Relaxed structures from a DFT study of ZnTe (F-43m) with In on 1.56% of the Zn sites (2.8×10²⁰ cm⁻³); periodic array of neutral dopants, at the undoped r2SCAN+rVV10 lattice

They can include metastable forms, forms that only their symmetry keeps from distorting, and reference structures, such as a clean host or a free molecule. Many lattices were held, and may come from another functional.

A doped cell (1 In, 64 Te and 63 Zn atoms, net moment 0.9 μB), relaxed in r2SCAN on the undoped crystal's lattice:
128
Lattice="0 12.1628 12.1628 12.1628 0 12.1628 12.1628 12.1628 0" pbc="T T T"
In 0 0 0
Te 4.582 4.582 1.526
Te 7.581 7.581 1.526
Te 1.67 1.67 1.67
Te 10.493 10.493 1.67
Zn 6.085 3.041 3.041
Zn 3.041 6.085 3.041
Zn 9.122 6.078 3.041
Zn 6.078 9.122 3.041
Te 4.582 1.526 4.582
Te 1.526 4.582 4.582
Te 7.601 4.561 4.561
Te 4.561 7.601 4.561
Te 10.636 7.581 4.582
Te 7.581 10.636 4.582
Te 13.685 10.641 4.565
Te 10.641 13.685 4.565
Zn 3.041 3.041 6.085
Zn 9.122 3.041 6.078
Zn 6.081 6.081 6.081
Zn 3.041 9.122 6.078
Zn 9.122 9.122 6.085
Zn 15.205 9.121 6.085
Zn 12.163 12.163 6.084
Zn 9.121 15.205 6.085
Te 7.581 1.526 7.581
Te 4.561 4.561 7.601
Te 10.636 4.582 7.581
Te 1.526 7.581 7.581
Te 7.601 7.601 7.601
Te 13.684 7.602 7.602
Te 4.582 10.636 7.581
Te 10.642 10.642 7.603
Te 16.723 10.642 7.602
Te 7.602 13.684 7.602
Te 13.684 13.684 7.603
Te 10.642 16.723 7.602
Zn 6.078 3.041 9.122
Zn 3.041 6.078 9.122
Zn 9.122 6.085 9.122
Zn 15.205 6.085 9.121
Zn 6.085 9.122 9.122
Zn 12.164 9.122 9.122
Zn 18.241 9.121 9.121
Zn 9.122 12.164 9.122
Zn 15.204 12.162 9.122
Zn 6.085 15.205 9.121
Zn 12.162 15.204 9.122
Zn 9.121 18.241 9.121
Te 10.493 1.67 10.493
Te 1.67 10.493 10.493
Te 7.581 4.582 10.636
Te 13.685 4.565 10.641
Te 4.582 7.581 10.636
Te 10.642 7.603 10.642
Te 16.723 7.602 10.642
Te 7.603 10.642 10.642
Te 13.683 10.643 10.643
Te 19.761 10.641 10.641
Te 4.565 13.685 10.641
Te 10.643 13.683 10.643
Te 16.723 13.684 10.642
Te 7.602 16.723 10.642
Te 13.684 16.723 10.642
Te 10.641 19.761 10.641
Zn 12.163 6.084 12.163
Zn 9.122 9.122 12.164
Zn 15.204 9.122 12.162
Zn 6.084 12.163 12.163
Zn 12.163 12.163 12.163
Zn 18.241 12.163 12.163
Zn 9.122 15.204 12.162
Zn 15.204 15.204 12.164
Zn 21.24 15.249 12.175
Zn 12.163 18.241 12.163
Zn 18.244 18.244 12.166
Zn 15.249 21.24 12.175
Te 10.641 4.565 13.685
Te 7.602 7.602 13.684
Te 13.684 7.603 13.684
Te 4.565 10.641 13.685
Te 10.643 10.643 13.683
Te 16.723 10.642 13.684
Te 7.603 13.684 13.684
Te 13.683 13.683 13.683
Te 19.761 13.685 13.685
Te 10.642 16.723 13.684
Te 16.723 16.723 13.684
Te 13.685 19.761 13.685
Zn 9.121 6.085 15.205
Zn 6.085 9.121 15.205
Zn 12.162 9.122 15.204
Zn 9.122 12.162 15.204
Zn 15.204 12.164 15.204
Zn 21.24 12.175 15.249
Zn 12.164 15.204 15.204
Zn 18.241 15.205 15.205
Zn 24.314 15.249 15.249
Zn 15.205 18.241 15.205
Zn 12.175 21.24 15.249
Zn 15.249 24.314 15.249
Te 10.642 7.602 16.723
Te 7.602 10.642 16.723
Te 13.684 10.642 16.723
Te 10.642 13.684 16.723
Te 16.723 13.684 16.723
Te 13.684 16.723 16.723
Te 19.765 16.724 16.724
Te 16.724 19.765 16.724
Zn 9.121 9.121 18.241
Zn 12.163 12.163 18.241
Zn 18.244 12.166 18.244
Zn 15.205 15.205 18.241
Zn 12.166 18.244 18.244
Zn 18.244 18.244 18.244
Zn 24.322 18.244 18.244
Zn 18.244 24.322 18.244
Te 10.641 10.641 19.761
Te 13.685 13.685 19.761
Te 16.724 16.724 19.765
Te 19.765 19.765 19.765
Zn 15.249 12.175 21.24
Zn 12.175 15.249 21.24
Zn 24.314 21.24 21.24
Zn 21.24 24.314 21.24
Zn 15.249 15.249 24.314
Zn 18.244 18.244 24.322
Zn 21.24 21.24 24.314
